Calculations on iron(III) niobate (FeNbO4) (space group P-1) with PBE+U yield a formation energy of -2.51 eV per atom.
Calculations on MnRu5Ga4 (space group P4/mmm) (constrained to the MnCo5Ga4 lattice) with DFT (PBEsol) yield a density of states within about 0.2 eV of the Fermi level of 0.647 states/eV per atom, a spin polarisation near the Fermi level of 20.61 %, a shear modulus (Hill average) of 174.8 GPa, a Young's modulus (Hill average) of 463.8 GPa, an elastic constant C11 of 590.7 GPa and an elastic constant C12 of 377.2 GPa.
Calculations on Ba3Al2Se6 (space group I4/mmm) with MACE-MPA-0 (machine-learned potential) yield a volume of 29.9 Å³ per atom.
With rMS-RPBEl, we obtain for Ba2Mg2Sb3 (space group C2/m) (ε = +1% along [001], all other strain components zero) a theoretical smallest direct gap of 0.473 eV.
With r2SCAN meta-GGA, we obtain for MnNi5Ga4 (space group P4/mmm) (at p = 20 GPa) a volume of 10.9 Å³ per atom.
Calculations on YCrPd6 (space group P4/mmm) with PET-OMat-S (machine-learned potential) (remark: not the ground state) yield a shear modulus (Hill average) of 56.55 GPa, a Young's modulus (Hill average) of 147.6 GPa, an elastic constant C11 of 176.6 GPa, an elastic constant C12 of 102.5 GPa, an elastic constant C13 of 101.6 GPa and an elastic constant C33 of 170.5 GPa.
With DFT (PBEsol), we obtain for NpAlGa (space group P6/mmm) a volume of 18.0 Å³ per atom.
With PET-MAD-S 1.6 (machine-learned potential), we obtain for Pd6AuPt (space group P4/mmm) a volume of 15.3 Å³ per atom.
Calculations on GaAl4N2As3 (space group R3m) with PET-OMat-S (machine-learned potential) (remark: without LO-TO splitting) yield a highest zone-center phonon frequency of 687 cm⁻¹.
With OFR2, we obtain for IrCoNi2Al4 (space group Amm2) a net magnetic moment of 0.09 μB per atom.
Calculations on ordered Mg0.25Hg0.75S0.5Se0.5 (space group R3m) (constrained to the MgCd3S2Se2 lattice) with SevenNet-l3i5 (machine-learned potential) yield an elastic constant C44 of 11.74 GPa, a Poisson's ratio (Hill average) of 0.377, a longitudinal speed of sound in a polycrystal of 3.245 km/s, a transverse speed of sound in a polycrystal of 1.443 km/s and an elastic Debye temperature of 161.1 K.
With DFT (PBEsol), we obtain for Mg4CdBeS6 (space group P2/m) a bulk modulus of 81 GPa.
With Tersoff (force field), we obtain for hexagonal diamond silicon an energy relative to the P43212 structure of -416.1 meV/atom.
Calculations on TaNb3N4 (space group C2/c) with LDA (VWN) (remark: doubtful: it includes the strain energy of another functional's geometry) yield an energy relative to the Pmm2 order of -0.894 meV/atom.
With MACE-MPA-0 (machine-learned potential), we obtain for CaIn5O8 (space group F-43m) a shear modulus (Hill average) of 38.29 GPa, a Young's modulus (Hill average) of 103.0 GPa, an elastic constant C11 of 148.2 GPa, an elastic constant C12 of 92.96 GPa, an elastic constant C44 of 47.67 GPa and a Poisson's ratio (Hill average) of 0.346.
Calculations on Sn3Si4C5 (space group P3m1) (on the lattice of Ge3Si4C5) with DFT (PBEsol) yield a theoretical band gap of 0.00 eV.
With r2SCAN+rVV10, we obtain for Si2H12B2N2 (space group P21/c) a density of 1.196 g/cm³, a mean distance to the nearest neighbour of 1.243 Å, a lattice constant a of 4.450 Å, a lattice constant b of 7.451 Å, a lattice constant c of 10.72 Å and a β of the conventional cell of 112.9 °.
Calculations on AlPO4 (space group P6422) (+1% biaxial strain in the (0001) plane) with HSE06@PBE yield a theoretical band gap of 7.44 eV. Experimentally, unstrained AlPO4 (phase not stated) has an optical gap of 8.1 eV.
With r2SCAN meta-GGA, we obtain for CoCu4In7 (space group Cmm2) a density of states within about 0.4 eV of the Fermi level of 0.441 states/eV per atom, a spin polarisation near the Fermi level of -14.48 % and a largest spin moment on one atom of 1.557 μB.
With DFT-LDA, we obtain for HfVPtS6 (space group Cm) (remark: doubtful: it includes the strain energy of another functional's geometry) a formation energy of -1.00 eV per atom.
Calculations on Mn3Al2Si (space group Cmmm) (constrained to the Mn3Al2Ge lattice) with rVV10 yield a density of states within about 0.2 eV of the Fermi level of 0.559 states/eV per atom, a spin polarisation near the Fermi level of -38.59 %, a largest spin moment on one atom of 2.191 μB, a magnetocrystalline anisotropy (positive for an easy axis) of -0.092 meV/atom, a magnetocrystalline anisotropy per volume (positive for an easy axis) of -1.111 MJ/m³ and an orbital moment of the most magnetic element of 0.019 μB.
Calculations on TaFeTe2 (space group P3m1) (spins up-up-down) with r2SCAN+D3(BJ) yield a net magnetic moment of 0.08 μB per atom.
With DFT (PBEsol), we obtain for Mo2As3 (space group C2/m) (ε = +2% along [001], all other strain components zero) a density of states within about 0.2 eV of the Fermi level of 0.408 states/eV per atom, an energy relative to the unstrained cell of 5.498 meV/atom and a uniaxial stress, positive in tension of 5.062 GPa.
With DFT-LDA, we obtain for LiIrSn2O6 (space group R3) (constrained to the LiIrPb2O6 lattice) a density of states within about 0.2 eV of the Fermi level of 0.453 states/eV per atom.
Calculations on InAl6P7 (space group R3m) with DFT (PBEsol) yield a formation energy of -0.51 eV per atom.
Calculations on Cs4PtO4 (space group C2/m) (biaxially strained by +3% in the (001) plane, cell otherwise fixed) with SevenNet-0 (machine-learned potential) yield an energy relative to the unstrained cell of 8.177 meV/atom and a mean in-plane stress, positive in tension of 1.491 GPa.
With MACE-MPA-0 (machine-learned potential), we obtain for a two-dimensional (2D) nanosheet of hafnium disulfide (HfS2) a mean in-plane Young's modulus of the sheet of 78.81 N/m.
With BEEF-vdW, we obtain for hcp yttrium a transverse speed of sound in a polycrystal of 2.421 km/s and an elastic Debye temperature of 250.3 K. Experiment gives it a transverse speed of sound of 2420 m/s (α) and a Debye temperature of 244.4 K (α, calorimetric, value at 0 K).
With rVV10, we obtain for hexagonal molybdenum ditelluride a theoretical band gap of 0.68 eV. When it is measured, the band gap is 0.88 eV (2H, 300 K, infrared measurement at ambient conditions).
Calculations on strontium stannate (SrSnO3) (space group Imma) ((100) in-plane biaxial strain of -1%) with DFT (PBEsol) yield an onset of strong absorption (10 per μm) of 3.325 eV, a reflectance at 589 nm of 14.53 %, a refractive index at 589 nm of 2.232, an extinction coefficient at 589 nm of 0.000, a refractive index at 193 nm of 2.536 and an extinction coefficient at 193 nm of 0.711.
Calculations on anatase titanium dioxide ((001) in-plane biaxial strain of -1%) with GW (G0W0 from PBE) yield a theoretical band gap of 3.73 eV. Experimentally, unstrained TiO2 (anatase, I41/amd) has a band gap of 3.2 eV (bulk).
Calculations on Mo4CoRh (space group F-43m) with DFT (PBEsol) yield a density of states within about 0.2 eV of the Fermi level of 0.871 states/eV per atom, a spin polarisation near the Fermi level of -1.19 %, a shear modulus (Hill average) of 84.86 GPa, a Young's modulus (Hill average) of 226.4 GPa, an elastic constant C11 of 322.6 GPa and an elastic constant C12 of 179.4 GPa.